First-principles data

We ran GGA-PBEsol on InAl2P2N [I-4m2, #119] and found that its electron effective mass is 0.08 mₑ.

We ran GGA-PBEsol on Li2CaPbO4 [I-42m, #121] and found that its electron effective mass is 0.53 mₑ.

We ran r²SCAN on sodium hexafluoroantimonate [Fm-3m, #225] (ε_[111] = +3%, uniaxial) and found that its electron effective mass is 0.89 mₑ.

We ran r²SCAN on zinc oxide (+0.75% equibiaxial strain in (0001)) and found that its electron effective mass is 0.19 mₑ. Experiment gives unstrained ZnO (P63mc) an electron mass of 0.24 m_e (298 K).

We ran r²SCAN on gold(I) sulfide [Pn-3m, #224] (at 1 GPa) (remark: doubtful) and found that its electron effective mass is 0.21 mₑ.

When cadmium telluride (+0.5% equibiaxial strain in (001)) is calculated with LDA, the electron effective mass is 0.05 mₑ. In experiments on unstrained CdTe (F-43m), the electron mass is 0.11 m_e (density-of-states).

When MgO [Fm-3m] (+1.6% uniaxial strain along [001], other dimensions held) is calculated with rev-vdW-DF2, the electron effective mass is 0.34 mₑ.

We ran r²SCAN on InAlN2 [R3m, #160] (-1.6% equibiaxial strain in (0001)) and found that its electron effective mass is 0.17 mₑ.

When HfSiC2 [P3m1] is calculated with AM05, the electron effective mass is 0.33 mₑ.

When indium phosphide (+3% [001] uniaxial strain, lateral dimensions fixed) is calculated with GGA-PBEsol, the electron effective mass is 0.03 mₑ. When unstrained InP (F-43m) is measured, the electron mass is 0.079 m_e.

When InAl2N3 [I-4m2, #119] is calculated with optB88-vdW, the electron effective mass is 0.21 mₑ.

When MgZnSe2 [P3m1, #156] (-1.5% equibiaxial strain in (0001)) is calculated with LDA, the electron effective mass is 0.13 mₑ.

We ran AM05 on ScAgO2 [P6_3/mmc, #194] and found that its electron effective mass is 0.57 mₑ.

We ran GGA-PBE on calcite (calcium carbonate) and found that its electron effective mass is 1.81 mₑ.

When Cu2O [Pn-3m] (-1.5% biaxial strain in the (001) plane, other dimensions held) is calculated with WC, the electron effective mass is 0.95 mₑ. In the lab, unstrained Cu2O (Pn-3m) shows an electron mass of 0.98 m_e.

When antifluorite Na2Se [Fm-3m] (at 0.5 GPa) is calculated with vdW-DF, the electron effective mass is 0.26 mₑ.